DFT results

Experimentally, ScFeO3 (R3c) has an ordered moment of 3.71 μB (for Fe, 5 K, neutron powder diffraction).
Task: estimate the PBEsol+SOC result for ScFeO3 (space group No. 167).
Answer: mean density of states in a window of roughly ±0.2 eV centred on EF 0.534 states/eV per atom, maximum spin magnetic moment on a single atom 0.874 μ_B and maximum absolute m_orb over all atomic sites 0.036 μ_B

In the lab, C23H25NO4 (P-1) at ambient pressure shows a volume of 9.66 Å³/atom (173 K, diffraction).
Q: What does HSE06+D3 give for C23H25NO4 (space group No. 2) (at a pressure of 1 GPa)?
A: The volume is 8.7 A^3/atom.

Task: estimate the PBEsol result for Ta3Mn2Pd (space group No. 123).
Answer: mass per unit volume 14.36 g/cc, ⟨dNN⟩ 2.638 angstrom, cell parameter a 2.949 angstrom, unit cell dimension c 10.09 angstrom and mean first-shell distance at the Ta site 2.803 angstrom

Q: What does LDA give for CsK2TlCl4 (space group No. 10) (+0.5% biaxial strain parallel to (010))?
A: The electron effective mass is 0.64 m_e.

Q: What does HSE06 give for Y3Mn2In3 (space group P-62m) (remark: doubtful)?
A: The min. optical phonon freq. at Γ (imag. as negative) is 69.33 1/cm.

Q: What does SCAN give for RbMgCrCl6 (space group No. 149)?
A: The calculated band gap is 3.14 eV.

Task: estimate the PET-OMat-S (machine-learned potential) result for VFe3 (space group No. 223).
Answer: GH 86.24 GPa, polycrystalline Young's modulus (Hill) 225.1 GPa, elastic constant C11 412.3 GPa, elastic constant C12 82.83 GPa, elastic constant C44 54.20 GPa and Poisson's ratio (Voigt–Reuss–Hill average) 0.305

Task: estimate the PET-MAD-S 1.6 (machine-learned potential) result for Sr2Au6In (space group No. 225).
Answer: speed of sound (longitudinal, polycrystalline) 2.787 km s⁻¹, speed of sound (shear waves, polycrystal) 1.108 km s⁻¹ and Debye temperature from elastic constants 129.8 K

Q: What does HSE06 give for HfTiMo2N2 (space group Pm) (remark: doubtful: it includes the strain energy of another functional's geometry)?
A: The heat of formation is -0.93 eV/atom.

Task: estimate the HSE06 result for FeMnPtPd2Ni3 (space group No. 6) (at a pressure of 4.5 GPa) (remark: doubtful: the cell isn't fully relaxed).
Answer: volume 13.4 A^3/atom

Task: estimate the PBEsol result for Cr2AgN (space group No. 59) (remark: not the ground state; doubtful).
Answer: maximum spin magnetic moment on a single atom 2.076 μ_B

Q: What does MACE-MPA-0 (machine-learned potential) give for Y4AuHg (space group No. 123)?
A: The heat of formation is -0.43 eV/atom.